Calculated properties

CClN (space group No. 59), at 1.5 GPa / DD-r2SCANH / theoretical bandgap energy: 9.16 eV
tetragonal lead tetroxide / GGA-PBEsol / me*: 0.36 m_0
MnRhAs (space group No. 189), spins parallel / r²SCAN / V/N: 15.0 Å³/atom; vs experiment: MnRhAs (P-62m): volume = 15.02 Å³/atom (diffraction)
Co4ZnIn3 (space group No. 123) / PET-OMat-S (machine-learned potential) / lowest zone-centre optic mode frequency (negative when imaginary): 75.90 cm⁻¹
Gd9ZnGa2 (space group No. 65) / HISS / density of states within about 0.4 eV of the Fermi energy: 0.602 states/eV per atom / spin polarisation of the electronic states near the Fermi level: 22.95 % / largest local spin magnetic moment μ_spin: 8.090 μ_B
Rh3Sn4 (space group No. 166) / HSE (remark: doubtful: it includes the strain energy of another functional's geometry) / E_f: -0.49 eV/atom
Ag3CuS2 (space group No. 88) / HSE (remark: doubtful) / direction-averaged hole mass mh (harmonic mean): 0.683 m_0
Ca2Ag2Bi2Se3S3 (space group No. 6) / MACE-MPA-0 (machine-learned potential) (remark: without LO-TO splitting) / highest phonon wavenumber at q = 0 (without LO–TO splitting): 283 cm⁻¹
MnCoNi14 (space group No. 38) / optPBE-vdW / theoretical bandgap energy: 0.00 eV
Y2TeS (space group No. 194) / GGA-PBEsol / density of states within about 0.2 eV of the Fermi energy: 0.264 states/eV per atom / VRH shear modulus G: 47.62 GPa / VRH-averaged elastic modulus E: 120.2 GPa / C11: 125.7 GPa / C12: 52.99 GPa / C13: 65.98 GPa
titanium (Ti) (space group No. 166) / TM / density of states within about 0.2 eV of the Fermi energy: 1.185 states/eV per atom / average Fermi velocity: 2.765 10⁵ m/s
La2CuAu3Sn4 (space group No. 115) / r²SCAN / V/N: 23.9 Å³/atom
Cs3MoO3Br3 (space group R3) / HSE (remark: doubtful) / me*: 3.43 m_0
In2Au2Sn3 (space group No. 139), +1% uniaxial strain along [010] / GGA-PBEsol / V/N: 23.0 Å³/atom
C6H18N8O6Se2 (space group No. 2) / OFR2 / me*: 2.14 m_0
B7N2P5 (space group I-4m2) / SG4 / V/N: 9.8 Å³/atom